First-principles data

Rb2KCuF6 [Fm-3m] was studied in HSE06, where its computed electronic band gap equals 4.39 eV. LuCuSb2 [P4/nmm] was studied in r2SCAN, where its computed electronic band gap equals 0.00 eV. Within HSE06, Cs2CrO4 [Pnma] is found to have a computed electronic band gap of 4.66 eV. Within HSE06, Cl2KO4Sb3 [Amm2] is found to have a computed electronic band gap of 2.98 eV. Within HSE06, Ca2MgO6Pt [C2/m] is found to have a computed electronic band gap of 0.19 eV. Within HSE06, CeCl6KV [P-31c] is found to have a computed electronic band gap of 3.83 eV. ordered Cs0.2K0.8I [Immm] was studied in HSE06, where its computed electronic band gap equals 4.94 eV. Within HSE06, Ca2O8Te3 [P-1] is found to have a computed electronic band gap of 4.34 eV. AgO15V6 [P-1] was studied in HSE06, where its computed electronic band gap equals 0.00 eV. Pd3Sc2Zn2 [C2/m] was studied in r2SCAN, where its computed electronic band gap equals 0.00 eV. CuSbTe3Tl [P21/m] was studied in r2SCAN+rVV10, where its computed electronic band gap equals 0.00 eV. Cl2Mn2O5Sr3 [I4/mmm] was studied in HSE06, where its computed electronic band gap equals 0.00 eV. Within HSE06, Pt3Si2Sr [P63/mmc] is found to have a computed electronic band gap of 0.00 eV. MnNa2Se6V2 [C2/m] was studied in r2SCAN, where its computed electronic band gap equals 0.00 eV. Within HSE06, BiCrGaO6 [P42nm] is found to have a computed electronic band gap of 2.29 eV. CsLaSe3Sn [P21/m] was studied in HSE06, where its computed electronic band gap equals 1.51 eV. Within r2SCAN, Au2BaGa3 [C2/m] is found to have a computed electronic band gap of 0.00 eV. Within r2SCAN+rVV10, NiSCl [Pmmn] is found to have a computed electronic band gap of 0.00 eV. As measured, CaMgSi (Pnma) has a band gap of 0.26 eV (photoemission). calcium magnesium silicide (CaMgSi) [P4/nmm] was studied in HSE06, where its computed electronic band gap equals 0.47 eV. Au2CaPd6 [P42/mnm] was studied in HSE06, where its computed electronic band gap equals 0.00 eV. YBi3Ti3O12 [Pc] was studied in r2SCAN, where its computed electronic band gap equals 2.85 eV. LaZnInSe3 [P21/m] was studied in HSE06, where its computed electronic band gap equals 2.03 eV. Mg9Si5 [R-3c] was studied in HSE06, where its computed electronic band gap equals 0.00 eV. HgO8Re2Sr [C2/m] was studied in HSE06, where its computed electronic band gap equals 3.33 eV. O9SbV3 [Cc] was studied in r2SCAN, where its computed electronic band gap equals 2.15 eV. Within HSE06, Cs2LaSe4U [P2/m] is found to have a computed electronic band gap of 0.92 eV. Within HSE06, F6RaTc [R-3m] is found to have a computed electronic band gap of 4.30 eV. Br8Cu2KOs [P-1] was studied in HSE06, where its computed electronic band gap equals 0.88 eV. Ba2IrN [I-42d] was studied in HSE06, where its computed electronic band gap equals 0.00 eV. Within r2SCAN+rVV10, Br4CClSc4 [C2/m] is found to have a computed electronic band gap of 0.00 eV. Within HSE06, Gd2VO4(AsO4) [I-4m2] is found to have a computed electronic band gap of 5.05 eV. Within HSE06, C10H12S3 [C2/m] is found to have a computed electronic band gap of 2.70 eV.